Calculated properties

Calculations on Cr<sub>2</sub>CdBi in Fmmm with DFT (PBE) yield a lattice parameter a of 8.040 Å, a unit-cell parameter b of 8.541 Å and a lattice parameter c of 9.562 Å. Calculations on rock salt titanium mononitride in Fm-3m with PW91 yield a V/N of 9.6 Å^3/atom. As measured, it has a volume of 9.51 Å³/atom (diffraction). With vdW-DF-C09, we obtain for zinc blende cadmium(II) selenide in F-43m (-3% uniaxial strain parallel to [001]) a V/N of 28.4 Å^3/atom. Experimentally, unstrained CdSe (P63mc) has a volume of 28.05 Å³/atom (diffraction). With DFT (r2SCAN), we obtain for ordered In<sub>0.2</sub>Ga<sub>0.4</sub>Al<sub>0.4</sub>P in R3m a harmonic average of the effective mass of holes over crystal directions of 0.341 mₑ. With PBE+D3(BJ), we obtain for AsSbNP in P3m1 an average DOS within approximately ±0.2 eV of the Fermi level of 0.318 states/eV per atom and a mean magnitude of the group velocity on the Fermi surface of 5.275 10⁵ m/s. Calculations on LiAg<sub>3</sub>Al<sub>4</sub>O<sub>8</sub> in C2 with HSEsol yield a calculated lowest direct band-gap energy E<sub>dir</sub> of 2.939 eV. With PBE+D3(BJ), we obtain for ordered Si<sub>1.5</sub>Ge<sub>1.5</sub>N<sub>4</sub> in R3 (+4.5% uniaxial strain parallel to [0001]) a calculated lowest direct band-gap energy E<sub>dir</sub> of 2.538 eV. With DFT (r2SCAN), we obtain for Ta<sub>2</sub>W<sub>3</sub>VC<sub>6</sub> in Cm (biaxial ε<sub>∥</sub> = -3%, (010) plane) a V/N of 10.1 Å^3/atom. With revTPSS, we obtain for C40 vanadium disilicide a calculated energy gap of 0.00 eV. Experiment gives VSi2 (P6222) a band gap of 0 eV (a metal, no gap). With DFT (PBEsol), we obtain for Hf<sub>2</sub>Au<sub>3</sub>In<sub>3</sub> in Amm2 (remark: doubtful) a density ρ of 13.79 g cm⁻³. With DFT (PBE), we obtain for Ho<sub>2</sub>O<sub>2</sub>Te (holmium oxide telluride) in P-3m1 (using the Ho<sub>2</sub>O<sub>2</sub>Se cell parameters) (remark: doubtful) an average DOS within approximately ±0.2 eV of the Fermi level of 5.433 states/eV per atom and a spin polarisation in the vicinity of the Fermi level of -98.20 %. With SCAN, we obtain for Ge<sub>6</sub>SeTe<sub>5</sub> in Cm (under biaxial strain of +2% in the (001) plane, other dimensions fixed) a harmonic average of the effective mass of holes over crystal directions of 0.202 mₑ, an E<sub>strain</sub> of 5.399 meV/atom and a ⟨σ<sub>∥</sub>⟩ (tension positive) of 1.631 GPa.